First-principles data

Formula & Space group & System & Functional & Result & measured \\
\hline
Rb4SSe & P4/mmm & +1% biaxial strain in the (001) plane & PET-MAD-S 1.6+D3(BJ) (machine-learned potential) & E_strain 0.804 meV per atom; average in-plane stress (tensile positive) 0.317 GPa & - \\
Zn6S3Se2Te & P31m & - & PET-OMat-S (machine-learned potential) & elastic stiffness c44 22.57 GPa; polycrystalline Poisson's ratio ν (Hill average) 0.299; polycrystalline P-wave velocity 4.463 km s⁻¹; aggregate shear-wave velocity VS 2.391 km s⁻¹; Debye temperature from elastic constants 280.2 K & - \\
SrNi2Sb2 & P-3m1 & - & PBEsol+SOC & theoretical band-gap energy 0.0 eV & - \\
dilithium peroxide & P-62m, hexagonal & +3% [1-100] uniaxial strain & PET-OMAD-S (machine-learned potential) & atomic volume 8 A^3/atom & unstrained LiO (P63/mmc): volume = 8.37 Å³/atom (diffraction) \\
InSb3STe5 & Pm & - & r2SCAN+D3(BJ) & E_f -0.2 eV atom⁻¹ & - \\
MnGa & P213 & on the lattice of MnSi & r2SCAN meta-GGA & theoretical band-gap energy 0.0 eV & - \\
TiMo2Se6 & P3m1 & -1% biaxial strain in the (0001) plane & r2SCAN meta-GGA & DOS near EF (about ±0.2 eV) 0.136 states/eV per atom & - \\
burnt lime & - & (110) plane strained biaxially by -1% & PET-OMat-S+D3(BJ) (machine-learned potential) & softest optical mode frequency at q = 0 (negative if unstable) 277.5 cm-1 & - \\